AgCuPtS₂ [P4̄m2] by r2SCAN+rVV10 → volume 18 Å³ per atom
NiTeO₄ [P2₁/c] by PBE0 → volume 11 Å³ per atom
ScPt₄Al [P4/mmm] by r2SCAN → volume 15 Å³ per atom
MnHfO3 [R-3] by r2SCAN → volume 12 Å³ per atom
HfZnSi₂ [P4₂/mmc] by r2SCAN → volume 16 Å³ per atom
Ba3Cu2Ga [C2/m] by r2SCAN → volume 38 Å³ per atom
TlPbOF [Pbcm] by r2SCAN+rVV10 → volume 20 Å³ per atom
DyZr₃N₂ [Imm2] by r2SCAN → volume 17 Å³ per atom
NaTaWN₄ [Pmn2₁] by r2SCAN+rVV10 → volume 14 Å³ per atom
W₂ReBe₄B₄ [I4/mmm] by r2SCAN → volume 9 Å³ per atom
Sb₂O₅ [C2/c] by r2SCAN+U → volume 12 Å³ per atom; vs expt.: volume = 11.37 Å³/atom (diffraction)
ZnSnMo₂O₆ [R3] by r2SCAN+U → volume 12 Å³ per atom
ReCo₂Ir [Cmcm] by r2SCAN → volume 12 Å³ per atom
AlOsO4 [P21/c] by r2SCAN → volume 10 Å³ per atom
GaV₂O₄ [I4₁md] by r2SCAN+U → volume 10 Å³ per atom
LiMn₄Ru₂Pt₄Cu [P4/mmm] by r2SCAN → volume 14 Å³ per atom
Ba₈Ca₄Ru₄Sb₁₃ [P1̄] by r2SCAN → volume 33 Å³ per atom
LuInGa₂O₆ [Pbca] by r2SCAN → volume 13 Å³ per atom
CuTi₂SbO₆ [P31m] by r2SCAN+rVV10 → volume 14 Å³ per atom
KNa₁₃LaTcSi₄O₂₀ [I4̄] by r2SCAN → volume 13 Å³ per atom
Mn₄Ni₂As [P4/mmm] by r2SCAN → volume 15 Å³ per atom
Al₂C [P3̄m1] by r2SCAN → volume 13 Å³ per atom
NbFeNiAs [P2₁/m] by r2SCAN+rVV10 → volume 13 Å³ per atom
VSi₂N₄ [P6₃/mmc] by r2SCAN → volume 10 Å³ per atom